First-principles data

Within HSE06@PBE, Zn2SiO4 (I4/mmm) is found to have a computed band gap of 3.02 eV. Measurements on Zn2SiO4 (willemite, R-3) find a band gap of 5.4 eV.
orthorhombic titanium tantalum germanide TiTaGe₂ (Amm2, #38) was studied in PBE, where its mean atomic volume equals 16.9 Å^3/atom.
delafossite silver aluminate (R-3m, #166) was studied in GW (G0W0@PBE), where its computed band gap equals 2.59 eV. In experiments on it, the band gap is 3.2 eV (3-layer polytype, powder, diffuse reflectance).
Within TPSS, famatinite (Cu₃SbS₄) ((100)-plane biaxial strain: +3%, cell clamped out of plane) is found to have a density of states within about 0.2 eV of the Fermi energy of 0.234 states/eV per atom.
Within PBEsol, rhombohedral lithium magnesium manganese oxide LiMg₂Mn₃O₈ (R3m, #160) (under 5 GPa) is found to have a lattice parameter a of 5.674 Å, a unit-cell edge length c of 14.34 Å, a density ρ of 4.341 g/cm³, a mean nearest-neighbour distance of 1.906 Å, a shortest center-to-vertex distance in the Mn coordination polyhedron of 1.882 Å and a largest Mn–ligand distance in the first coordination shell of 1.949 Å.
tetragonal Ba₂GaSbO₆ (P4/mmm, #123) was studied in SevenNet-l3i5 (machine-learned potential), where its G_VRH equals 84.33 GPa, its VRH-averaged elastic modulus E equals 204.9 GPa, its single-crystal elastic constant C11 equals 252.4 GPa, its single-crystal elastic constant C12 equals 78.48 GPa, its single-crystal elastic constant C13 equals 73.29 GPa and its single-crystal elastic constant C33 equals 153.5 GPa.
Within HSE06@PBE, InGaSSe (P3m1) is found to have a computed band gap of 1.21 eV.
rhombohedral ruthenium cobalt silicide RuCo₃Si₄ (R3, #146) was studied in WC (remark: doubtful: the smearing may have much effect on the result), where its net magnetization equals 0.02 μB/atom.